First-principles data

Formula	Symmetry	Case	Functional	Remark	Volume per atom [Å3/atom]	experimental value
ThSbTe	P4/nmm	biaxially strained by +2% in the (100) plane	DFT-PBEsol	-	29.4	-
Ba2ZrMoO6	Fm-3m	-2.4% [111] uniaxial strain	DFT-PBEsol	-	13.7	-
TiNbCoAl5	P4/mmm	-	DFT-PBE	-	15.2	-
TaNb2VC2	Cm	-	MACE-MPA-0 (machine-learned potential)	-	13.3	-
anti-CdI2-type Ag2O	-	-2% [11-20] uniaxial strain	PET-MAD-S 1.6 (machine-learned potential)	-	14.1	unstrained Ag2O (Pn-3m): volume = 17.50 Å³/atom (diffraction)
Ga2AlAs2Sb	Cm	-0.75% uniaxial strain along [001]	DFT-PBE	-	25.5	-
In2Ga	Cmmm	-	DFT (LDA)	-	22.4	-
SrHfO3	P4mm	-	DFT-PBE	doubtful	14.1	-
BaTaO3	Pm-3m	biaxially strained by -3% in the (001) plane	PET-OMat-S (machine-learned potential)	-	13.5	-
Hg2TeS	R-3m	-	DFT-PBE	-	24.3	-
Mg2Zn3SeTe4	Imm2	-	PET-MAD-S 1.6 (machine-learned potential)	-	29.1	-
CoPd	R-3m	-	DFT-PBE	-	13.4	-